DFT results

compound & symmetry & case & theory & remark & result & experiment \\
\hline
BaZr$_{2}$O$_{5}$ & Pnma, orthorhombic & (010) surface plane & DFT-r2SCAN & - & E$_{surf}$ 0.98 J m-2 & - \\
Sc$_{2}$MgHf & P4/mmm, tetragonal & - & r2SCAN+rVV10 & - & incompressibility 64 GPa & - \\
DyNi4As2 & P42/mnm & - & DFT-r2SCAN & 4f levels left out & calculated electronic band gap 0.00 eV & - \\
CsPrZnSe3 & Cmcm & - & r2SCAN+rVV10 & - & V/N 31.6 Å3/atom & - \\
V6Si5 & Ibam & - & DFT-r2SCAN & - & V/N 12.9 Å3/atom & volume = 13.22 Å³/atom (diffraction) \\
CuAlTe2 & I-42d & - & TASK & - & calculated electronic band gap 2.32 eV & band gap = 2.06 eV (chalcopyrite, 300 K) \\
ZnTiNb2O8 & P2 & - & DFT-HSE06 & - & calculated minimum direct band gap 4.27 eV; ρ$_{calc}$ 5.37 g/cm3; energy relative to competing phases 29 meV atom⁻¹ & - \\
GdMnAl$_{4}$ & Pmma, orthorhombic & (211) surface plane & DFT-r2SCAN & - & electron work function 4.06 eV & - \\